Simulation summary

HSE03 run on Hf4CuC2S in P-6m2, No. 187 finished: calculated band gap = 0.00 eV
HSE run on Ca2BiSb2 in Immm, No. 71, (100)-plane biaxial strain: +1.2% finished: calculated band gap = 0.00 eV
HSE run on Sr2Au3Sn in R-3m, No. 166 finished: calculated band gap = 0.00 eV
DD-r2SCANH run on ordered Cs0.5Rb0.5Te in Pmc21, No. 26 finished: calculated band gap = 2.35 eV
HISS run on Pt3S4Se2 in C2/m finished: calculated band gap = 1.06 eV
GGA-PBEsol run on CsAlC2S2O4 in P-1, No. 2 finished: calculated band gap = 2.74 eV
GGA-PBEsol run on Pd2CuSn4 in R-3m, at 1 GPa finished: calculated band gap = 0.00 eV
HSE run on CuCNSe in P63mc, No. 186 finished: calculated band gap = 3.07 eV
GGA-PBEsol run on Ti2Si in Immm, No. 71 finished: calculated band gap = 0.00 eV
GGA-PBEsol run on zinc-blende cobalt mononitride, P = 12 GPa finished: calculated band gap = 0.00 eV
rSCAN run on Ta2WRu in Fm-3m, No. 225 finished: calculated band gap = 0.00 eV
BEEF-vdW run on YCuZn in Cmcm, No. 63, with the lattice vectors of YPdZn finished: calculated band gap = 0.00 eV
HSEsol run on Y2AgSn in Fm-3m finished: calculated band gap = 0.00 eV
DD-RSH-CAM run on barium zirconium oxide in Imma, No. 74, with the lattice vectors of SrZrO3 finished: calculated band gap = 6.00 eV; vs measured: unstrained BaZrO3 (Pm-3m): band gap 4.97 eV (powder, 295 K, diffuse reflectance)
evGW@r2SCAN run on MgCu2GeSe4 in I-42m finished: calculated band gap = 0.79 eV
AM05 run on Nb3B2 in P4/mbm, No. 127, with the lattice vectors of V3B2 finished: calculated band gap = 0.00 eV
HSE run on Ta2Al in Fmmm, No. 69 finished: calculated band gap = 0.00 eV; vs measured: Ta2Al (P42/mnm): band gap 0 eV (metallic, no gap)
WC run on Li3TaO4 in C2/m, -3% biaxial strain in the (001) plane finished: calculated band gap = 2.22 eV; vs measured: unstrained Li3TaO4 (alloy, Fm-3m): band gap 4.65 eV
PBEsol+DMFT run on CoSi2Al6 in P-62m, No. 189, with the lattice vectors of CoGa2Al6 finished: calculated band gap = 0.00 eV
HSE run on LiCa4B3N6 in Im-3m, No. 229, with the lattice vectors of LiSr4B3N6 finished: calculated band gap = 2.90 eV
PBEsol+DMFT run on BaNbP2O8 in C2/m finished: calculated band gap = 0.62 eV
HSEsol run on ordered Mg0.6Zn0.2Cd0.2 in Imm2, No. 44, P = 0.5 GPa finished: calculated band gap = 0.00 eV
HSE run on ordered Ga0.6Al0.4As0.8Sb0.2 in Imm2, No. 44 finished: calculated band gap = 1.28 eV
TASK run on Ruddlesden-Popper distrontium titanate in I4/mmm, No. 139, +1.5% shear deformation between [001] and [110] finished: calculated band gap = 2.83 eV; vs measured: unstrained Sr2TiO4 (I4/mmm): band gap 3.52 eV (powder, 295 K, diffuse reflectance)